Calculations on MoVW₂ (space group Fm3̄m, #225) (with the lattice vectors of Nb₂VMo) with r2SCAN yield an average nearest-neighbor distance of 2.761 Å and a ⟨d⟩ from the W site to its 8 NNs of 2.761 Å.
Calculations on Ga₄P₂AsSb (space group Pmm2, #25) with LDA yield an electron effective mass of 0.06 m0.
Calculations on Nb₂FePb₃O₉ (space group P3̄m1, #164) with r2SCAN yield a magnetic moment of 0.27 μB/atom.
With LDA, we obtain for body-centered cubic molybdenum (+0.8% biaxial strain parallel to (111)) a near-Fermi-level density of states (DOS, window half-width ≈ 0.2 eV) of 0.626 states/eV per atom, an average vF of 8.069 10⁵ m/s, an orientationally averaged unscreened plasma frequency of 8.977 eV, a free-carrier plasma energy in the ab plane of 8.986 eV, an intraband plasma frequency ωp (E ∥ c) of 8.958 eV and a direction-averaged ρλ of 5.731 10⁻¹⁶ Ω m². As measured, Mo (Im-3m) has a product of resistivity and mean free path of 6.2 10⁻¹⁶ Ω m² (film, 295 K, by Fuchs' model, Fuchs-Sondheimer fit of resistivity against thickness). As measured, unstrained Mo (Im-3m) has a plasma energy of 7.46 eV (by Drude fit to optical constants), a plasma energy of 7.5 eV and a plasma energy of 7.46 eV (Drude fit by eye to infrared optical constants).
Calculations on Al₄InAsSb₄ (space group R3m, #160) (uniaxial [112̄0] strain of +0.75%) with r2SCAN (remark: without LO-TO splitting) yield a top zone-centre optical mode of 354 cm^-1.
Calculations on AuSCl (space group P1̄, #2) with PET-OMat-S+D3(BJ) (machine-learned potential) yield an atomic volume of 23.6 Å^3/atom.
Calculations on ZnTe (space group F-43m) (+1.5% shear strain between [001] and [110]) with PBEsol+U yield a lowest optical phonon frequency at Γ (imaginary shown as negative) of 180.8 cm^-1.
With r2SCAN+rVV10, we obtain for Ti4MoS5Se5 (space group P3m1) an atomic volume of 20.3 Å^3/atom.
With r2SCAN, we obtain for ZnLa₂Ca (space group P4/mmm, #123) (-0.8% biaxial strain parallel to (100)) a calculated bandgap of 0.00 eV.
Calculations on Al₂InScN₄ (space group C2/m, #12) (pressure: 2 GPa) with HSE06 yield a calculated smallest direct gap of 3.292 eV.
Calculations on Ca₃SrCl₈ (space group Pm3̄m, #221) with r2SCAN yield an atomic volume of 25.9 Å^3/atom.
With r2SCAN, we obtain for Mg₃HgSe₄ (space group P4̄3m, #215) a low-frequency dielectric constant of 9.4.
With HSE06, we obtain for ZnCd₃Se₂Te₂ (space group P3m1, #156) a calculated bandgap of 1.14 eV.
With HSE06, we obtain for GaMn₃C (space group Pm3̄m, #221) a near-Fermi-level density of states (DOS, window half-width ≈ 0.4 eV) of 0.176 states/eV per atom, a spin polarization around the Fermi energy of 31.34 % and a largest single-site spin moment (m_max) of 3.866 Bohr magnetons. In the lab, it shows an ordered moment of 1.8 μB (cubic perovskite type, for Mn, 4.2 K, antiferromagnetic state, neutron diffraction).
Calculations on MoWNbC₃ (space group Cm, #8) with PBEsol yield a polycrystalline longitudinal sound velocity of 7.660 km/s, a transverse sound velocity vt of the polycrystalline aggregate of 4.412 km/s and a Debye temperature ΘD from the average sound velocity of 664.5 K.
With HISS, we obtain for cubic hafnium(IV) nitride (space group I4̄3d, #220) (ε = +3% along [110], all other strain components zero) (remark: without LO-TO splitting) a top zone-centre optical mode of 727 cm^-1.